Computed values

Crystal  Symmetry  Case  Functional  Remark  Result  experimental value
Mg7TiH16  Fm-3m  neutral Ti-on-Mg antisite (site 2 of 2), 24-atom cell  PBEsol  doubtful  spin polarization near the Fermi level 5.14 %  -
CoNiSi  Pnma, #62  substitutional Mg on the Si site (Mg_Si), 1 in 8  PBEsol  -  spin polarization near the Fermi level -1.95 %  -
Pt2Ni3Cu5  P-6m2  Au substituting for Ni (site 2 of 2), 16.7% Au  r2SCAN  doubtful  spin polarization near the Fermi level -31.97 %; net magnetic moment of the simulation cell (spin only) 1.346 μ_B  -
FeNi5  Cmmm  (010) surface, 15.6 Å film  r2SCAN  doubtful  spin polarization near the Fermi level -57.97 %  -
Cl4NaOOs  C2/m, #12  2D slab, 1 layer  v2-sregTM  doubtful  spin polarization near the Fermi level -37.67 %; highest spin magnetic moment among all atomic sites 0.320 μ_B  -
CoCu4Ni5(110)  P4/mmm, #123  5.2 Å film  r2SCAN  doubtful  spin polarization near the Fermi level -63.77 %  -
Co5Ni6Pd(010)  Cmmm, #65  15.7 Å film  PBEsol  doubtful  spin polarization near the Fermi level -79.35 %  -
Co2Te2ClBr  Pmm2  neutral Te vacancy (site 2 of 2), 24-atom cell  BEEF-vdW  -  spin polarization near the Fermi level -40.79 %; net magnetic moment of the simulation cell (spin only) 6.398 μ_B; highest spin magnetic moment among all atomic sites 1.758 μ_B  -
GeIrNi2  P4/mmm, #123  neutral Ge-site vacancy (V_Ge), 32-atom cell  r2SCAN  -  spin polarization near the Fermi level -21.12 %; highest spin magnetic moment among all atomic sites 0.502 μ_B  -
Cu2NiZnTe4  I-42m  Cr substituting for Cu, 1 in 8  r2SCAN  doubtful  spin polarization near the Fermi level -14.73 %; highest spin magnetic moment among all atomic sites 3.519 μ_B  -
In5Ti2  -  (100)-oriented film, about 10 Å thick, with Zn for the outermost In  HSE12s  -  spin polarization near the Fermi level -14.51 %; highest spin magnetic moment among all atomic sites 1.563 μ_B  -
AuIn2  Fm-3m  Gd substituting for In, 1 in 16  HISS  -  spin polarization near the Fermi level 1.14 %; net magnetic moment of the simulation cell (spin only) 7.45 μ_B; highest spin magnetic moment among all atomic sites 7.154 μ_B  -
Al2Ni5Pd6Pt3  C2, #5  -  GAM  -  spin polarization near the Fermi level -51.97 %; highest spin magnetic moment among all atomic sites 0.772 μ_B  -
L12 FePd3(311)  Pm-3m, #221  4.6 Å film  r2SCAN  doubtful  spin polarization near the Fermi level -37.02 %  -
LuCoH3  Cmcm  (100) surface, 5.3 Å film  PBEsol  doubtful  spin polarization near the Fermi level 0.49 %  -
Ba2MgIrO6  Fm-3m  -  PBEsol  not the ground state  spin polarization near the Fermi level 23.12 %; highest spin magnetic moment among all atomic sites 0.940 μ_B  -
FeZn2(001)  Cmcm, #63  6.3 Å film  r²SCAN+rVV10  doubtful  spin polarization near the Fermi level -53.49 %  -
Fe4Mn3  R3m, #160  -  PBEsol  not the ground state  spin polarization near the Fermi level -0.19 %; highest spin magnetic moment among all atomic sites 0.827 μ_B  -
ErZn2(110)  Imma, #74  3.7 Å film  PBEsol  -  spin polarization near the Fermi level -79.23 %; highest spin magnetic moment among all atomic sites 2.330 μ_B  -
SbScSr  P4/nmm, #129  substitutional Ti on the Sc site (Ti_Sc), 1 in 8  PBEsol  doubtful  spin polarization near the Fermi level 7.87 %; net magnetic moment of the simulation cell (spin only) 0.115 μ_B; highest spin magnetic moment among all atomic sites 1.414 μ_B  -
3C-metallic silver  -  Re substitutional (Re_Ag), 1 in 27  SCAN+rVV10  -  spin polarization near the Fermi level -19.40 %  -
V5S8  C2/m  -  PBEsol  -  spin polarization near the Fermi level 18.44 %; highest spin magnetic moment among all atomic sites 1.361 μ_B  ordered moment 1.5 μB (for V, neutron diffraction)
AgPrSb2(100)  P4/nmm, #129  4.3 Å film  PBEsol  -  spin polarization near the Fermi level 76.43 %; highest spin magnetic moment among all atomic sites 2.205 μ_B  -
B2Ce2PtRh5  I4/mmm, #139  -  r2SCAN  -  spin polarization near the Fermi level 63.80 %; highest spin magnetic moment among all atomic sites 0.464 μ_B  -